Calculated properties

Within r²SCAN, CrRbH4 (No. 160) is found to have a volume per atom of 17.1 Å³ per atom. Within r²SCAN+D4, B2H2S3 (No. 2) is found to have a volume per atom of 15.6 Å³ per atom. NiPd2Pt (I4/mmm) was studied in PBE, where its volume per atom equals 14.4 Å³ per atom. Within r²SCAN+rVV10, SnInAgS4 (No. 74) is found to have a volume per atom of 22.3 Å³ per atom. Within PBE, Al5Ni3Ti4 (No. 38) is found to have a volume per atom of 14.5 Å³ per atom. Ba2SeF2 (No. 164) was studied in r²SCAN+rVV10, where its volume per atom equals 25.9 Å³ per atom. Na2Sn2Sb (P-1) was studied in r²SCAN, where its volume per atom equals 32.7 Å³ per atom. Within r²SCAN, Sn2AuPd (No. 164) is found to have a volume per atom of 21.3 Å³ per atom. SnCuCsAs2 (No. 119) was studied in r²SCAN+rVV10, where its volume per atom equals 26.5 Å³ per atom. Within HSE06, matlockite-type BaClF (No. 129) is found to have a volume per atom of 23.6 Å³ per atom. Measurements on it find a volume of 23.25 Å³/atom (diffraction). Within r²SCAN, CePa (I41/amd) is found to have a volume per atom of 25.3 Å³ per atom. Within r²SCAN+D3, Zr3RbI4Br2 (No. 2) is found to have a volume per atom of 33.3 Å³ per atom.